Calculated properties

Task: estimate the r2SCAN+rVV10 result for Y2Ge [Pnma].
Answer: volume per atom 25.7 A^3/atom

Q: What does r2SCAN give for SrSi2B2O8 [Pnma]?
A: The volume per atom is 11.1 A^3/atom.
In experiments on SrSi2B2O8 (Pnma), the volume is 11.08 Å³/atom (diffraction).

Q: What does r2SCAN+U give for GaTaO4 [I41md]?
A: The volume per atom is 10.8 A^3/atom.

Task: estimate the r2SCAN+rVV10 result for Ag₂HgSiTe₃Se [P1].
Answer: volume per atom 28.9 A^3/atom